crystal; space group; method; volume [Å³/atom]; observed
NiMnO2; No. 166; DFT-r2SCAN; 9.8; -
La6Bi8O21; No. 12; DFT-r2SCAN; 18.3; -
magnesium fluoride (MgF2); No. 62; r2SCAN+rVV10; 11.2; MgF2 (P42/mnm): volume = 10.88 Å³/atom (diffraction)
Nb4Co5Sb5; No. 82; r2SCAN+rVV10; 18.0; -
InCl; Pa-3; r2SCAN+rVV10; 27.5; InCl (P213): volume = 29.56 Å³/atom (diffraction)
ordered inverse spinel magnesium orthotitanate; -; DFT-r2SCAN; 10.7; -
Hf3GeO8; I-42m; DFT-r2SCAN; 10.8; -
3R-molybdenum diselenide; -; r2SCAN+rVV10; 20.6; -
copper aluminum disulfide (CuAlS2); No. 156; r2SCAN+rVV10; 16.3; CuAlS2 (I-42d): volume = 18.38 Å³/atom (diffraction)
CeCu4Ag; No. 216; DFT-r2SCAN; 15.4; -
Cu16CdBe7SnSi7Te32; No. 111; HSEsol; 25.0; -
Rb6SbTe5O11F7; P-1; r2SCAN+rVV10; 19.3; -
Ca9ReO9; No. 129; DFT-r2SCAN; 13.8; -
Bi15NiTi15SbO56; No. 5; DFT-r2SCAN; 12.9; -
Sr4CaMgAl4N8; No. 5; DFT-r2SCAN; 14.1; -
CdZnO2; P3m1; B3LYP; 14.5; -
ScAu2In; No. 10; DFT-r2SCAN; 19.8; ScAu2In (Fm-3m): volume = 18.73 Å³/atom (diffraction)
CsSc3HfGeN3; Cmcm; DFT-PBEsol; 17.8; -
Hf16Ta2CdGa4C12Bi4; No. 10; r2SCAN+rVV10; 17.0; -
ZrTaC2; No. 166; DFT-PBEsol; 11.7; -
Ac2S3; Pnma; DFT-HSE06; 27.7; -
ZrTiW2N5; No. 160; DFT-r2SCAN; 10.2; -
Tb6Zr6N11; R-3m; DFT-r2SCAN; 13.9; -
CaY2O4; No. 62; DFT-r2SCAN; 13.9; -